Simulation summary

K<sub>2</sub>TeOF<sub>4</sub> (space group Cmcm, No. 63) by r²SCAN+rVV10 -> mean atomic volume 16.8 A^3/atom; vs expt.: volume 17.95 Å³/atom (diffraction)